Simulation summary

1. half-Heusler HfPdSn in F-43m: DFT-r2SCAN atomic volume 21.0 Å³/atom [experimental value: volume = 20.83 Å³/atom (diffraction)]